Computed values

| crystal | symmetry | method | volume [Å³ per atom] | experiment |
|---|---|---|---|---|
| Bi2S3 | R-3m, No. 166 | PET-OMAD-S+D3(BJ) (machine-learned potential) | 24.1 | Bi2S3 (Pnma): volume 24.91 Å³/atom (diffraction) |
| Si5C | I-4m2, No. 119 | PET-MAD-S 1.6 (machine-learned potential) | 16.4 | - |
| Sb4SeS2Te3 | Cm | GGA-PBEsol | 28.1 | - |
| Sr2AlGaSi2H2 | Pm, No. 6 | GGA-PBEsol | 18.3 | - |
| Cs5KTe2H2 | I4/mmm, No. 139 | PET-OMat-S (machine-learned potential) | 40.8 | - |
| Cd2Zn2SnGeO8 | Pmm2, No. 25 | PBE+D3(BJ) | 12.7 | - |
| Hf3ZnCo2Ga3 | P-6 | PET-OMat-S (machine-learned potential) | 15.9 | - |
| InGa2Se3 | Cm, No. 8 | rev-vdW-DF2 | 26.5 | - |
| FeCoNi2B2 | Fmm2 | GGA-PBEsol | 8.5 | - |
| B20 CoSi | - | GGA-PBE | 10.9 | - |
| GaSe | P63/mmc, No. 194 | PET-MAD-S 1.6 (machine-learned potential) | 20.7 | GaSe (P-6m2): volume 24.14 Å³/atom (diffraction) |
| NaSn2As2 | R-3m, No. 166 | MACE-MPA-0 (machine-learned potential) | 26.3 | volume 25.55 Å³/atom (diffraction) |
| YSc3Cu4 | Im-3m | PET-MAD-S 1.6 (machine-learned potential) | 18.0 | - |
| HfZr3Al12 | Amm2, No. 38 | r²SCAN | 17.1 | - |
| FePd | R-3m, No. 166 | MEAM (force field) | 13.7 | - |
| Ti2ZrNbSi8 | Cm, No. 8 | SevenNet-l3i5 (machine-learned potential) | 15.1 | - |
| hcp Al | - | GGA-PBE | 16.6 | Al (Fm-3m): volume 16.41 Å³/atom (diffraction) |
| Si2As2O | Cmc21 | MACE-MPA-0 (machine-learned potential) | 21.2 | - |
| HfTi2SnO8 | Imm2, No. 44 | GGA-PBEsol | 11.4 | - |
| BaSr2Sn3O9 | P-3m1 | GGA-PBEsol | 14.2 | - |
| NaMnF4 | P21/c, No. 14 | MACE-MPA-0 (machine-learned potential) | 13.8 | volume 12.78 Å³/atom (diffraction) |
| body-centered tetragonal C | - | SCC-DFTB+LJ (tight binding) | 6.1 | C (Fd-3m): volume 5.67 Å³/atom (diffraction) |
| CrSiTe3 | R-3 | r2SCAN+D3(BJ) | 27.7 | - |
| Al2PSb | R3m, No. 160 | MACE-MPA-0 (machine-learned potential) | 24.7 | - |